PET-OMat-S (machine-learned potential) gives tetragonal Rb2LiBiCl6 (P4/mmm) an incompressibility of 17 GPa.
MACE-MPA-0+D3(BJ) (machine-learned potential) predicts that monoclinic In2AlGaS6 (Cm) has an incompressibility of 61 GPa.
PET-OMat-S (machine-learned potential) predicts that CsCl-type ScMg has an incompressibility of 47 GPa.
SevenNet-0 (machine-learned potential) gives tetragonal LuTaS4 (P-4m2) an incompressibility of 111 GPa.
PET-OMat-S (machine-learned potential) predicts that hexagonal CoNi2Cu (P-6m2) has an incompressibility of 181 GPa.
PBE predicts that hexagonal LiNbF3 (P63/mmc) has an incompressibility of 45 GPa.
PET-OMat-S (machine-learned potential) gives trigonal InBP2 (P3m1) an incompressibility of 80 GPa.
PET-OMat-S (machine-learned potential) gives tetragonal Sr2In3As3 (P4mm) an incompressibility of 26 GPa.
PBEsol gives orthorhombic CdHg3SeTe3 (Pmm2) an incompressibility of 44 GPa.
PBEsol gives LiIn3As2Se2 (P-4m2) an incompressibility of 42 GPa.
PBEsol predicts that rhombohedral GeSe (R3m) has an incompressibility of 51 GPa. Experiment gives GeSe (Pnma) a bulk modulus of 37.9 GPa.
PBE predicts that HgMgSeTe (R3m) has an incompressibility of 38 GPa.